Simulation summary

With r²SCAN, we obtain for Ca4Nb2O9 [P3c1] an average volume per atom of 13.2 Å³/atom.
Calculations on Ba2Rb2SbP [Cmm2, #35] with r²SCAN+rVV10 yield an average volume per atom of 45.6 Å³/atom.
Calculations on inverse perovskite SrLiH3 [Pm-3m, #221] with r²SCAN+rVV10 yield an average volume per atom of 10.8 Å³/atom.
Calculations on arsenopyrite-type FeAsSe with r²SCAN+rVV10 yield an average volume per atom of 15.6 Å³/atom.
Calculations on In3Cu4DyO8 [R-3m, #166] with r²SCAN+U yield an average volume per atom of 14.1 Å³/atom.
With r²SCAN, we obtain for Ga6Pt3Sr [P21/m, #11] an average volume per atom of 19.1 Å³/atom.
Calculations on Hg2RaTe3 [Cmcm, #63] with r²SCAN+D4 yield an average volume per atom of 34.7 Å³/atom.
With r²SCAN, we obtain for AlZn2CuTe4 [I-4, #82] an average volume per atom of 28.0 Å³/atom.
With r²SCAN, we obtain for Mo2VLa2TlO12 [P4/nbm, #125] an average volume per atom of 14.8 Å³/atom.
Calculations on SnCdAgLiSe4 [Pc, #7] with r²SCAN yield an average volume per atom of 27.2 Å³/atom.
Experiment gives HgSe (F-43m) a volume of 28.15 Å³/atom (diffraction). Calculations on cinnabar-type HgSe with HSEsol yield an average volume per atom of 25.8 Å³/atom.
With r²SCAN+rVV10, we obtain for Be2CdTe3 [P42/mnm, #136] an average volume per atom of 27.1 Å³/atom.
With r²SCAN, we obtain for Al9Mn6Si [P4/mmm, #123] an average volume per atom of 13.8 Å³/atom.
Calculations on GaSr2 [Pnma, #62] with r²SCAN yield an average volume per atom of 35.9 Å³/atom.
Calculations on PbS2 [P2, #3] with optB86b-vdW yield an average volume per atom of 25.4 Å³/atom.
With r²SCAN, we obtain for Ni5Mn5Li3Ge5 [I-4m2, #119] an average volume per atom of 13.0 Å³/atom.